Calculated properties

At the HSE06 level, monoclinic Sr₄WN₄Cl₂ in P2₁/m shows a calculated least direct gap of 3.22 eV, a calculated band gap with spin-orbit coupling of 3.22 eV and a calculated least direct gap with spin-orbit coupling of 3.22 eV.

At the HSE06 level, hexagonal FrNiI₃ in P6₃/mmc shows a calculated least direct gap of 2.63 eV and a calculated band gap with spin-orbit coupling of 2.50 eV.

According to HSE06, tetragonal cerium arsenate in I4₁/amd has a calculated least direct gap of 3.57 eV.

At the HSE06 level, orthorhombic Rb(H₂SeO₃)(HSeO₃) in P2₁2₁2₁ shows a calculated least direct gap of 5.71 eV and a calculated band gap with spin-orbit coupling of 5.63 eV. Experimentally, it has an optical gap of 4.84 eV (single crystal, 293 K, optical absorption edge).

According to HSE06, tetragonal RbLiCdS₂ in I4̄m2 has a calculated least direct gap of 3.06 eV and a calculated band gap with spin-orbit coupling of 3.06 eV.

At the GW (G₀W₀@r2SCAN) level, Au2O(SeO3)2 in Pba2 shows a calculated least direct gap of 3.09 eV, a quasiparticle weight at valence top of 0.71, a quasiparticle weight at conduction bottom of 0.76, a calculated band gap with spin-orbit coupling of 3.12 eV and a calculated least direct gap with spin-orbit coupling of 3.13 eV.

According to HSE06, ZrNb4S8 in P63/mmc has a calculated least direct gap of 0.47 eV, a calculated band gap with spin-orbit coupling of 0.23 eV and a calculated least direct gap with spin-orbit coupling of 0.45 eV.

According to r2SCAN+U, CsMnP6O18 in P-1 has a calculated least direct gap of 1.24 eV.

At the HSE06 level, K2W3O9(TeO3) in P21/c shows a calculated least direct gap of 3.82 eV, a calculated band gap with spin-orbit coupling of 3.67 eV and a calculated least direct gap with spin-orbit coupling of 3.67 eV.

At the r2SCAN level, monoclinic CsRbHfO₃ in C2/c shows a calculated least direct gap of 4.02 eV and a calculated band gap with spin-orbit coupling of 4.01 eV.

According to HSE06, monoclinic CsInPu₂Cl₈ in P2/m has a calculated least direct gap of 3.44 eV.

At the HSE06 level, Ca2AlNbO6 in I4/m shows a calculated least direct gap of 4.92 eV and a calculated band gap with spin-orbit coupling of 4.86 eV.

At the HSE06 level, tetragonal MnInAlS₄ in I4̄ shows a calculated least direct gap of 3.28 eV.

At the HSE06 level, trigonal AgCoCrF₆ in P3̄1c shows a calculated least direct gap of 4.80 eV.

According to HSE06, monoclinic Li₄CrReO₆ in C2 has a calculated least direct gap of 1.78 eV.

According to r2SCAN, rhombohedral aluminum nitride in R3m has a calculated least direct gap of 4.85 eV. In the lab, AlN (F-43m) shows a smallest direct gap of 5.93 eV (film, spectroscopic ellipsometry).

According to HSE06, monoclinic Cu₂HfTe₂Se in C2/m has a calculated least direct gap of 0.74 eV, a calculated band gap with spin-orbit coupling of 0.45 eV and a calculated least direct gap with spin-orbit coupling of 0.66 eV.

At the HSE06 level, rhombohedral NaTlAg₂Cl₆ in R3 shows a calculated least direct gap of 2.06 eV, a calculated band gap with spin-orbit coupling of 2.04 eV and a calculated least direct gap with spin-orbit coupling of 2.04 eV.

At the HSE06 level, triclinic C₆H₁₆Cu₂N₂O₁₂ in P1̄ shows a calculated least direct gap of 4.43 eV.

According to HSE06, monoclinic potassium dichromate in C2/c has a calculated least direct gap of 4.23 eV and a calculated band gap with spin-orbit coupling of 4.23 eV.

At the HSE06 level, tetragonal CuBeAsO₄ in I4̄ shows a calculated least direct gap of 2.58 eV and a calculated band gap with spin-orbit coupling of 2.20 eV.

According to r2SCAN+rVV10, triclinic C₂₅H₃₀Cl₂FeN₆O₈ in P1 has a calculated least direct gap of 2.43 eV.

According to HSE06, CdAl4As4Se in R3m has a calculated least direct gap of 2.36 eV and a calculated band gap with spin-orbit coupling of 2.14 eV.

At the HSE06 level, triclinic Pd(O₂)F₂ in P1̄ shows a calculated least direct gap of 2.21 eV and a calculated band gap with spin-orbit coupling of 2.16 eV.